Simulation summary

At the rev-vdW-DF2 level, a neutral S-on-Mo antisite in ZrMoS4 in P-6m2 (24-atom cell) shows a mean outward shift of the defect site's first shell of neighbours of 0.092 Å and a largest shift of a host atom of 0.143 Å.

At the PBEsol level, a neutral In monovacancy in rock-salt InP in #225 (periodic cell with 32 atoms) (remark: doubtful) shows a density of states within about 0.4 eV of the Fermi level of 0.525 states/eV per atom.

At the r2SCAN level, a (100) slab of Ta4ZrC5 in #12 (film thickness 4.6 Å) (remark: doubtful: it includes the strain energy of another functional's geometry) shows a surface energy of 3.9 J/m².

At the PBE level, a neutral Sr interstitial in SrAl2Si2 in P-3m1 (45-atom cell) shows a density of states within about 0.4 eV of the Fermi level of 0.170 states/eV per atom.

At the r2SCAN level, a (11-20) slab of HgCdSSe in #160 (film thickness 8.5 Å) shows a surface energy of 0.3 J/m².

According to PBE, a (010) slab of TiHfSi2 in #11 (film thickness 3.7 Å) has a density of states within about 0.2 eV of the Fermi level of 0.697 states/eV per atom.

According to LDA, the (11-20) surface of B2NP in R3m (5.8 Å film) has a surface energy of 0.3 J/m².

As measured, Al (Fm-3m) has a volume of 16.60 Å³/atom (diffraction). At the LDA level, Al shows a volume of 16 Å³ per atom.

According to vdW-DF2, a (0001) slab of NiCo2 in #164 (film thickness 18.0 Å) has a magnetic moment of 1.3 μB per atom.

According to rev-vdW-DF2, a 2D sheet of SnGePI in #31 (1L) has a calculated band gap of 1.1 eV.

According to PBEsol, the (11-20) surface of Ge3C in P63mc (7.3 Å film) has an ionization energy of 4.2 eV.

According to PBE, B substituting for C in ZrNbCN in R3m (14.3% B) has a density of states within about 0.4 eV of the Fermi level of 0.317 states/eV per atom.